When Sc4Sb3Se in Cmmm, #65 (-0.5% biaxial strain in the (001) plane) is calculated with r2SCAN, the a-axis lattice constant is 8.165 Å, the b is 11.52 Å, the c-axis lattice parameter is 4.105 Å, the density ρ is 5.367 g/cm^3, the mean nearest-neighbor separation is 2.865 Å and the shortest bond length from Se to its first coordination sphere is 2.835 Å. When Rb2GeSb2 in Ibam, #72 is calculated with SevenNet-0+D3(BJ) (machine-learned potential) (remark: without LO-TO splitting), the ω_max(Γ) is 198 cm⁻¹. When TaTcIrIn in P4_2/mmc, #131 is calculated with r2SCAN, the average DOS within approximately ±0.2 eV of the Fermi level is 0.120 states/eV per atom. We ran SevenNet-l3i5 (machine-learned potential) on LiOH in R3m, #160 and found that its compression modulus is 46 GPa. When LiOH (P4/nmm) is measured, the bulk modulus is 11.4 GPa (neutron powder diffraction). When PbS in Pm-3m (at 1.5 GPa) is calculated with PBEsol+D3 (remark: doubtful), the average DOS within approximately ±0.2 eV of the Fermi level is 0.381 states/eV per atom. When Ca3Au2Zn2Sb4 in P-3m1 (-1.2% biaxial strain in the (0001) plane) is calculated with r2SCAN, the a-axis lattice constant is 4.533 Å, the c-axis lattice parameter is 15.71 Å, the density ρ is 6.722 g/cm^3, the mean nearest-neighbor separation is 2.830 Å, the shortest bond length from Sb to its first coordination sphere is 2.639 Å and the distance from Sb to its farthest first-shell neighbor is 2.781 Å. When anti-K2NiF4-type K4OBr2 (+1% uniaxial strain along [110]) is calculated with r2SCAN, the average electron effective mass is 0.42 m0. We ran GLLB-SC on GeSi5 in P-3m1, #164 (+2% uniaxial strain along [0001]) and found that its average electron effective mass is 0.28 m0. When C4H20Cl6Ir2O6 in P-1 (+1.6% biaxial strain in the (001) plane) is calculated with rVV10 (remark: doubtful), the hole effective mass (harmonic mean over directions) is 7.928 m0. We ran r2SCAN on CoCu3In4 in P4/mmm, #123 and found that its calculated bandgap energy is 0.00 eV. We ran PET-OMat-S (machine-learned potential) on Ti5W3C2N2 in C2, #5 and found that its softest optical mode frequency at q = 0 (negative if unstable) is 58.00 cm⁻¹. When AgNbO3 in C2/m is calculated with PBE0, the threshold energy for strong absorption (10 per micrometer) is 4.820 eV, the 589 nm reflectivity is 13.80 %, the real refractive index (589 nm) is 2.182, the imaginary refractive index (589 nm) is 0.000, the real refractive index (193 nm) is 2.450 and the imaginary refractive index (193 nm) is 1.005. We ran PET-OMat-S (machine-learned potential) on Zr4In2AlGa in Cmmm (+2% biaxial strain in the (001) plane) and found that its atomic volume is 21.2 A^3/atom. We ran HISS on WRuNi2Ge2 in P4mm, #99 and found that its calculated bandgap energy is 0.00 eV. When Y4N2STeSe in P-1, #2 (P-1 order with 80% unlike pairs) is calculated with SevenNet-l3i5+D3(BJ) (machine-learned potential), the S-wave velocity of the polycrystalline material is 2.247 km s⁻¹ and the Debye temperature from elastic constants is 267.4 K. When SnSi2 in Imma is calculated with optB86b-vdW, the atomic volume is 20.2 A^3/atom.